{"compound": "ordered HfS0.5Se1.5", "space_group": "P3m1, trigonal", "system": "under uniaxial strain of +2.4% in the [11-20] direction", "method": "PBE+D3(BJ)", "a [Å]": 3.695, "c [Å]": 11.95, "ρ [g/cc]": 7.252, "avg. NN distance rNN [Å]": 2.617, "smallest first-neighbour distance of selenium [Å]": 2.655, "maximum first-shell Se–neighbour separation r_max [Å]": 2.691}
{"compound": "NbCo", "space_group": "Pm-3m, cubic", "system": "under uniaxial strain of +1% in the [111] direction", "method": "DFT-PBEsol", "a [Å]": 3.037, "ρ [g/cc]": 9.001, "avg. NN distance rNN [Å]": 2.622, "smallest first-neighbour distance of niobium [Å]": 2.622, "maximum first-shell Nb–neighbour separation r_max [Å]": 2.654, "mean strain normal to the load axis [%]": -0.382}
{"compound": "MnCo2Pd", "space_group": "P4mm, tetragonal", "method": "DFT-PBE", "a [Å]": 2.747, "c [Å]": 6.827, "ρ [g/cc]": 8.998, "avg. NN distance rNN [Å]": 2.509, "smallest first-neighbour distance of palladium [Å]": 2.681, "maximum first-shell Pd–neighbour separation r_max [Å]": 2.747}
{"compound": "Pt3Ge", "space_group": "Fm-3m", "system": "at 15 GPa", "method": "DFT-r2SCAN", "a [Å]": 6.154, "ρ [g/cc]": 18.75, "avg. NN distance rNN [Å]": 2.665, "average Pt-site bond length (8 nearest neighbors) [Å]": 2.665}
{"compound": "CoNiB", "space_group": "Fmmm, orthorhombic", "system": "biaxial ε∥ = -2.4%, (100) plane", "method": "DFT-PBEsol", "a [Å]": 4.244, "unit-cell edge length b [Å]": 6.768, "c [Å]": 6.819, "ρ [g/cc]": 8.710, "avg. NN distance rNN [Å]": 2.077, "smallest first-neighbour distance of nickel [Å]": 2.081}
{"compound": "Sc3Ga2AlN6", "space_group": "Cm", "system": "at 8 GPa", "method": "DFT-r2SCAN", "a [Å]": 11.14, "unit-cell edge length b [Å]": 3.336, "c [Å]": 7.612, "ρ [g/cc]": 4.545, "avg. NN distance rNN [Å]": 1.946, "smallest first-neighbour distance of nitrogen [Å]": 1.827}
{"compound": "CaNi4PbSi2", "space_group": "P-6m2, hexagonal", "method": "DFT-PBEsol", "a [Å]": 3.896, "c [Å]": 9.413, "ρ [g/cc]": 7.223, "avg. NN distance rNN [Å]": 2.447}
{"compound": "Cs2CdS2O6", "space_group": "R-3m, rhombohedral", "system": "P = 3 GPa", "method": "DFT-PBEsol", "a [Å]": 5.572, "c [Å]": 19.93, "ρ [g/cc]": 5.004, "avg. NN distance rNN [Å]": 1.887, "smallest first-neighbour distance of oxygen [Å]": 1.549, "maximum first-shell O–neighbour separation r_max [Å]": 1.549}
{"compound": "MnCrGa2", "space_group": "Fm-3m, cubic", "method": "DFT (LDA)", "a [Å]": 5.823, "ρ [g/cc]": 8.287, "avg. NN distance rNN [Å]": 2.522}
{"compound": "simple cubic Sb", "system": "P = 2 GPa", "method": "DFT-PBE", "a [Å]": 3.067, "ρ [g/cc]": 7.006, "avg. NN distance rNN [Å]": 3.067, "smallest first-neighbour distance of antimony [Å]": 3.067, "maximum first-shell Sb–neighbour separation r_max [Å]": 3.067, "volume strain εV [%]": -3.395, "measured": "Sb (Pm-3m) at ambient pressure: a = 3.16 Å (diffraction); Sb (rhombohedral, R-3m) at ambient pressure: density = 6.7 g/cm³ (293 K)"}
{"compound": "RuNiSi4", "space_group": "R-3m, rhombohedral", "system": "P = 4.5 GPa", "method": "DFT-PBEsol", "a [Å]": 3.824, "c [Å]": 19.26, "ρ [g/cc]": 5.557, "avg. NN distance rNN [Å]": 2.330, "smallest first-neighbour distance of ruthenium [Å]": 2.387, "maximum first-shell Ru–neighbour separation r_max [Å]": 2.428}
{"compound": "FeCo3B4", "space_group": "Pm, monoclinic", "system": "under uniaxial strain of +1.5% in the [001] direction", "method": "DFT-PBE", "a [Å]": 3.926, "unit-cell edge length b [Å]": 3.018, "c [Å]": 5.291, "ρ [g/cc]": 7.308, "avg. NN distance rNN [Å]": 1.959, "smallest first-neighbour distance of boron [Å]": 1.819}
{"compound": "VNb2TaO8", "space_group": "Cmm2, orthorhombic", "system": "biaxial ε∥ = -0.5%, (001) plane", "method": "DFT-r2SCAN", "a [Å]": 6.668, "unit-cell edge length b [Å]": 6.729, "c [Å]": 6.155, "ρ [g/cc]": 6.563, "avg. NN distance rNN [Å]": 1.992, "smallest first-neighbour distance of vanadium [Å]": 2.019}
{"compound": "La4Rh6Ni6Si", "space_group": "Im-3m, cubic", "method": "DFT-PBE", "a [Å]": 8.269}
{"compound": "ordered Na0.5Li0.5Si", "space_group": "Imm2, orthorhombic", "system": "P = 3 GPa", "method": "DFT-PBE", "a [Å]": 4.375, "unit-cell edge length b [Å]": 6.856, "c [Å]": 6.009, "ρ [g/cc]": 1.587, "avg. NN distance rNN [Å]": 2.468, "smallest first-neighbour distance of sodium [Å]": 2.749}
{"compound": "BaSrCuO3", "space_group": "Imm2, orthorhombic", "system": "biaxial ε∥ = +1%, (001) plane", "method": "DFT-PBE", "a [Å]": 3.752, "unit-cell edge length b [Å]": 4.138, "c [Å]": 12.86, "ρ [g/cc]": 5.598, "avg. NN distance rNN [Å]": 2.181, "smallest first-neighbour distance of oxygen [Å]": 1.920}